Calculated properties

## FeCo2B in Pnma
TASK results
remark: doubtful: the run may have ended in a false, metastable or unconverged electronic or spin state
magnetization M: 1.41 μB per atom

## SmTi2AlN in P4/mmm, at 1.5 GPa
DFT (PBEsol) results
volumetric strain: -1.219 %

## double perovskite TaCrSr$_{2}$O$_{6}$, AFM, alternating (111) planes
r2SCAN meta-GGA results
mass per unit volume: 6.789 g cm⁻³
mean NN distance: 2.137 angstrom

## rubidium manganese oxide Rb$_{3}$MnO$_{4}$ in I$\bar{4}$2m, no. 121
PBEsol+U results
calculated energy gap: 2.03 eV

## C$_{8}$H$_{14}$O$_{4}$ in P1, no. 1, -1% equibiaxial strain in (010)
rVV10 results
average volume per atom: 8.0 Å3/atom
expt.: unstrained C8H14O4 (P1): volume = 8.53 Å³/atom (296 K, diffraction)

## GeSbGaTe$_{4}$, freestanding sheet
r2SCAN meta-GGA results
remark: doubtful
electron affinity χ: 4.63 eV

## CoSr$_{2}$O$_{3}$H in Immm, no. 71
r2SCAN+SOC results
remark: doubtful
density of states within about 0.2 eV of the Fermi energy: 0.218 states/eV per atom
max. atomic spin moment m$_{s}$: 1.735 μ_B
highest atom-resolved orbital moment m$_{L}$ in absolute value: 0.088 μ_B

## ordered BeSiP$_{1.5}$As$_{0.5}$ in Fmm2, no. 42, 67% unlike-species pairs, P1 ordering
PET-OMat-S+D3(BJ) (machine-learned potential) results
average volume per atom: 16.8 Å3/atom

## strontium lutetium ruthenium oxide Sr$_{2}$LuRuO$_{6}$ in P4/mmm, no. 123
r2SCAN meta-GGA results
remark: not the ground state
unit-cell parameter a: 4.114 angstrom
cell parameter along the c axis: 8.130 angstrom
mass per unit volume: 6.604 g cm⁻³
mean NN distance: 2.168 angstrom

## Sn2LaPt in Cmcm
r2SCAN meta-GGA results
formation energy: -0.87 eV/atom

## Ti3Si4C7 in R3m, at 3 GPa
r2SCAN meta-GGA results
average volume per atom: 11.3 Å3/atom

## Pb3ZnSe2Te2 in Pmm2
PET-OMAD-S (machine-learned potential) results
remark: without LO-TO splitting
top zone-centre optical mode: 187 cm⁻¹